DFT results

| crystal | symmetry | system | measured | theory | remark | result |
|---|---|---|---|---|---|---|
| InLi2Cl5 | I4/m, No. 87 | - | - | GGA-PBE | - | volume 23 Å³/atom |
| C15 V2Ta | - | uniaxial [111] strain of +1.6% | - | GGA-PBEsol | - | density of states within about 0.2 eV of the Fermi level 1.272 states/eV per atom; energy relative to the unstrained cell 0.827 meV/atom; uniaxial stress, positive in tension 1.639 GPa |
| Fe4Co3Ni | Cmmm | -0.5% biaxial strain in the (001) plane | - | GGA-PBEsol | - | net magnetic moment 2.1 μB/atom |
| AlInO3 | Pm-3m, No. 221 | - | - | GGA-PBEsol | - | density of states within about 0.2 eV of the Fermi level 0.260 states/eV per atom; shear modulus (Hill average) 89.57 GPa; Young's modulus (Hill average) 233.1 GPa; elastic constant C11 298.5 GPa; elastic constant C12 143.9 GPa; elastic constant C44 98.83 GPa |
| SnSi3O8 | Cmmm | +2.25% shear strain between [010] and [001] | - | GGA-PBEsol | - | hole mass (harmonic mean over directions) 1.334 m_e; energy relative to the unstrained cell 1.725 meV/atom; shear stress 2.765 GPa |
| ordered Sr0.5Ca0.5Zr0.5Ti0.5O3 | P4/n, No. 85 | uniaxial [110] strain of +1.2% | - | GGA-PBE | - | calculated smallest direct gap 2.733 eV |
| ordered W0.5Mo0.5Se2 | P-6m2, No. 187 | - | - | rev-vdW-DF2 | - | density 8.005 g/cm³; mean distance to the nearest neighbour 2.540 Å; lattice constant a 3.302 Å; lattice constant c 13.09 Å; mean distance from the Se site to its 3 nearest neighbours 2.540 Å |
| fluorite-type NiSi2 | - | uniaxial [001] strain of +3%, laterally clamped | - | GGA-PBEsol | - | lowest optical phonon at the zone centre (negative if imaginary) 291.0 cm⁻¹ |
| cubic SrTiO3 | Pm-3m | - | smallest direct gap 3.77 eV (cubic perovskite, single crystal, 300 K, spectroscopic ellipsometry) | GW (G₀W₀@PBE) | - | calculated smallest direct gap 3.670 eV |
| Ta5Ge3 | I4/mcm, No. 140 | -0.75% equibiaxial strain in (001) | - | GGA-PBE | - | density of states within about 0.4 eV of the Fermi level 0.385 states/eV per atom; energy relative to the unstrained cell 2.191 meV/atom; mean in-plane stress, positive in tension -2.829 GPa |
| α-MnNaO2 | - | - | - | r2SCAN meta-GGA | not the ground state | mean distance from the Mn site to its 6 nearest neighbours 2.090 Å |
| ordered Ge0.25Si0.75O2 | Cmmm, No. 65 | +1.5% equibiaxial strain in (001) | - | GGA-PBE | - | mean electron effective mass 0.40 m_e |
| cubic FeF3 | Pm-3m, No. 221 | -0.8% equibiaxial strain in (001) | unstrained FeF3 (pyrochlore, Fd-3m): ordered moment 3.32 μB (for Fe, neutron diffraction) | DFT-LDA | - | largest spin moment on one atom 4.046 μB; energy relative to the unstrained cell 1.618 meV/atom; mean in-plane stress, positive in tension -2.561 GPa |
| Sr3Zr2O7 | I4/mmm | - | - | r2SCAN meta-GGA | - | calculated smallest direct gap 3.980 eV |
| Si2Ge | P6_3/mmc, No. 194 | - | - | GGA-PBEsol | - | density of states within about 0.2 eV of the Fermi level 0.450 states/eV per atom |
| KBH8O7 | P-1, No. 2 | - | - | HSE06@PBE | - | calculated smallest direct gap 6.273 eV |